Crystal	Space group	System	experimental value	Theory	Result
MnPdGe	P-62m	-	a = 6.639, c = 3.577 Å (diffraction)	DFT-LDA	lattice parameter a 6.921 Å; c-axis length 2.980 Å; mass density 9.429 g/cc; mean distance to the closest neighbouring atom 2.514 Å; minimum nearest-neighbour distance 2.458 Å
Li3Ga2AlO6	C2/m	(0 1 0) surface, 8.6 Å slab	-	HSE06@PBE	E_vac − E_CBM 2.73 eV
ScVS2Se2	P3m1	As at the S position (As_S) (next to 3 V), 1 in every 8 substituted	-	PBE+D3(BJ)	lattice parameter a 3.373 Å; c-axis length 12.27 Å; ⟨d⟩ from the doped site to its 3 NNs 2.495 Å; relative change in mean atomic volume 0.910 %
NbSiC2	P3m1	Sc at the Nb position (Sc_Nb) (site 2 of 2), 1 in every 8 substituted	-	PET-OMat-S (machine-learned potential)	substitution energy -0.50 eV